{"compound": "tetragonal La₄BiS₇", "space_group": "P4̄m2, No. 115", "system": "at 4 GPa", "method": "r²SCAN+SOC", "calculated band gap [eV]": 0.00}
{"compound": "tetragonal Fe₂PtNiN", "space_group": "P4/mmm, No. 123", "system": "at 10 GPa", "method": "PBEsol", "net magnetization [μB per atom]": 1.18}
{"compound": "cubic KReF₆", "space_group": "Fm3̄m, No. 225", "system": "+3% uniaxial strain along [110]", "method": "r²SCAN", "calculated band gap [eV]": 0.00}
{"compound": "orthorhombic AgAl", "space_group": "Cmmm, No. 65", "method": "LDA", "remark": "doubtful: it includes the strain energy of another functional's geometry", "E_form [eV per atom]": 0.07}
{"compound": "triclinic C₄₆H₂₆Br₆N₈O₁₂", "space_group": "P1̄, No. 2", "system": "at 1.5 GPa", "method": "rVV10", "cell volume per atom [Å³/atom]": 10.5}
{"compound": "tetragonal Mg₂Pt₉Pd", "space_group": "P4/mmm, No. 123", "method": "PET-OMat-S (machine-learned potential)", "remark": "without LO-TO splitting", "highest Γ-point phonon frequency [cm^-1]": 280}
{"compound": "monoclinic C₁₄H₂₄N₂NiO₁₅P₄", "space_group": "C2/c, No. 15", "system": "at 2 GPa", "method": "HSE06", "net magnetization [μB per atom]": 0.03}
{"compound": "rhombohedral Hf₂Mn₃Ir", "space_group": "R3̄m, No. 166", "system": "spins 120° order", "method": "PBEsol", "calculated band gap [eV]": 0.00}
{"compound": "Ba2CuAgSb2", "space_group": "P-6m2", "system": "+1% uniaxial strain along [11-20]", "method": "r²SCAN", "cell volume per atom [Å³/atom]": 30.8}
{"compound": "rhombohedral SbScO₃", "space_group": "R3m, No. 160", "method": "r²SCAN", "average electron effective mass [m₀]": 0.61}
{"compound": "monoclinic ScInSe₃", "space_group": "P2/m, No. 10", "method": "HSE06", "density [g/cm^3]": 4.149, "avg. NN distance r_NN [angstrom]": 2.524, "a-axis length [angstrom]": 6.023, "lattice constant b [angstrom]": 4.185, "cell length c [angstrom]": 12.60, "β (conventional cell) [deg]": 91.35}
{"compound": "monoclinic BaSrMg₄O₆", "space_group": "C2/m, No. 12", "method": "GW (G0W0 from HSE06)", "calculated band gap [eV]": 4.47}
{"compound": "tetragonal Ir₄Au₅Ni", "space_group": "P4/mmm, No. 123", "method": "SevenNet-0 (machine-learned potential)", "remark": "without LO-TO splitting", "highest Γ-point phonon frequency [cm^-1]": 172}
{"compound": "orthorhombic CaLaAuSSe₂", "space_group": "Cmcm, No. 63", "method": "r²SCAN", "harmonic mean of the directional hole effective masses [m₀]": 0.816}
{"compound": "trigonal Tl₄Ga₄Se₇Te", "space_group": "P3m1, No. 156", "method": "r²SCAN+D3(BJ)", "E_form [eV per atom]": -0.39}
{"compound": "NbW3Co8", "space_group": "P-4m2", "method": "PBEsol", "lowest ω_opt(Γ) (< 0 if imaginary) [cm^-1]": -67.90}
{"compound": "hexagonal Sc₃YN₂", "space_group": "P6₃/mmc, No. 194", "system": "-1.2% biaxial strain in the (0001) plane", "method": "PET-MAD-S 1.6 (machine-learned potential)", "strain-induced change in total energy [meV/atom]": 3.932, "mean in-plane stress σ_∥ (positive = tensile) [GPa]": -3.221}
{"compound": "tetragonal Sn₄NO", "space_group": "I4₁md, No. 109", "method": "r²SCAN", "density of states within about 0.4 eV of the Fermi energy [states/eV per atom]": 0.359}
{"compound": "tetragonal CuO", "space_group": "P4₂/mmc, No. 131", "system": "+4.5% shear strain between [001] and [100]", "method": "LDA", "density of states within about 0.2 eV of the Fermi energy [states/eV per atom]": 0.550, "average band velocity magnitude at E_F [10⁵ m/s]": 3.020}
{"compound": "tetragonal S", "space_group": "P4₁2₁2, No. 92", "system": "at 4 GPa", "method": "optB88-vdW", "remark": "doubtful", "density of states within about 0.2 eV of the Fermi energy [states/eV per atom]": 0.489}
{"compound": "monoclinic ScNb₄", "space_group": "C2/m, No. 12", "method": "PBEsol", "lowest ω_opt(Γ) (< 0 if imaginary) [cm^-1]": 72.29}
{"compound": "hexagonal HfN", "space_group": "P6̄2m, No. 189", "system": "+1.5% biaxial strain in the (0001) plane", "experiment": "unstrained HfN (Fm-3m): volume 11.53 Å³/atom (diffraction)", "method": "SOGGA", "cell volume per atom [Å³/atom]": 12.6}
{"compound": "orthorhombic Rb₈AgAuBr₆", "space_group": "Immm, No. 71", "method": "PBEsol", "remark": "doubtful", "average electron effective mass [m₀]": 0.56}
{"compound": "ZnAl₂O₄ spinel", "space_group": "Fd3̄m, No. 227", "system": "+4.5% shear strain between [001] and [110]", "method": "HSE06", "calculated minimum direct band gap [eV]": 5.730, "harmonic mean of the directional hole effective masses [m₀]": 0.908, "strain-induced change in total energy [meV/atom]": 8.988, "shear component of the stress tensor [GPa]": 6.768}
{"compound": "tetragonal CaPdNiGa₂", "space_group": "I4̄m2, No. 119", "system": "at 2.5 GPa", "method": "r²SCAN", "a-axis length [angstrom]": 4.018, "cell length c [angstrom]": 10.64, "density [g/cm^3]": 6.666, "avg. NN distance r_NN [angstrom]": 2.570, "⟨d⟩ from the Ni site to its 4 NNs [angstrom]": 2.433}
{"compound": "Mo2VCr2N5", "space_group": "R3m", "method": "PBEsol", "remark": "doubtful: the average over energy may be far from the value at the Fermi level itself, and can even change the other way", "density of states within about 0.2 eV of the Fermi energy [states/eV per atom]": 0.545}
{"compound": "tetragonal CaZn₂As₂", "space_group": "P4/nmm, No. 129", "method": "r²SCAN+rVV10", "optical reflectivity at a wavelength of 589 nm [%]": 42.51, "n(589 nm)": 3.356, "imaginary part of the refractive index at 589 nm": 2.092, "n(193 nm)": 1.186, "imaginary part of the refractive index at 193 nm": 1.894}
{"compound": "tetragonal Hf₆Ga₂Si", "space_group": "P4/mmm, No. 123", "method": "MS2", "density of states within about 0.2 eV of the Fermi energy [states/eV per atom]": 0.994}
{"compound": "tetragonal Zr₂RuPt₃Si₄", "space_group": "P4̄m2, No. 115", "system": "at 15 GPa", "method": "r²SCAN+rVV10", "density of states within about 0.2 eV of the Fermi energy [states/eV per atom]": 0.319}
{"compound": "tetragonal Cu₂STe", "space_group": "I4̄2d, No. 122", "method": "r²SCAN", "calculated band gap [eV]": 0.00}
{"compound": "NaCl-type CuH", "method": "r²SCAN", "remark": "doubtful: the k-mesh, or the interpolation on it, may be too coarse", "elastic constant C11 [GPa]": 140.3, "elastic constant C12 [GPa]": 148.2, "elastic constant C44 [GPa]": 54.74}
{"compound": "orthorhombic HfSnTe₄", "space_group": "Cmc2₁, No. 36", "method": "HSE06", "calculated minimum direct band gap [eV]": 0.675}